Comparing methods with experiment: lattice constant c

AlB2-type ThNi2: calculated: GGA-PBEsol 3.7 Å; r²SCAN 3.778 Å | expt.: 3.856 Å (diffraction); 3.83 Å (diffraction)
V3Sb2 (R-3m): calculated: r²SCAN 20.45 Å | expt.: 20.353 Å (295 K, powder XRD); 20.337 Å (295 K, powder XRD); 20.35 Å (Fe3Sn2 type, X-ray diffraction)
CeIr2Sn2 (P4/nmm): calculated: GGA-PBEsol 10.88 Å | expt.: 10.044 Å (diffraction)
SrS2 (I4/mcm): calculated: GGA-PBEsol 7.614 Å; r²SCAN 7.683 Å | expt.: 7.616 Å (cell quoted from ICSD entry 642)
LiGaGe-type LiZnSb: calculated: GGA-PBE 7.232 Å; GGA-PBEsol 7.099 Å; r²SCAN 7.167 Å | expt.: 7.157 Å (GaGeLi type, diffractometer); 7.154 Å (powder XRD)
beta-tridymite SiO2 (P63/mmc): calculated: HSE 8.537 Å; GGA-PBEsol 8.583 Å; r²SCAN 8.541 Å; GGA-PBE 8.616 Å | expt.: 8.26 Å (tridymite, single crystal, hexagonal); 8.22 Å (high-tridymite, hexagonal); 8.18 Å (α-tridymite, hexagonal cell); 8.256 Å (tridymite)
Bi3Te2S (P-3m1): calculated: r2SCAN+rVV10 23.75 Å; PBE+D3(BJ) 23.2 Å; rVV10 23.68 Å; r2SCAN+D3(BJ) 23.85 Å | expt.: 23.43 Å (X-ray diffraction)
NaReO4 (I41/a): calculated: GGA-PBE 11.81 Å; GGA-PBEsol 11.55 Å; r²SCAN 11.58 Å | expt.: 11.72 Å (scheelite type); 11.763 Å (tetragonal)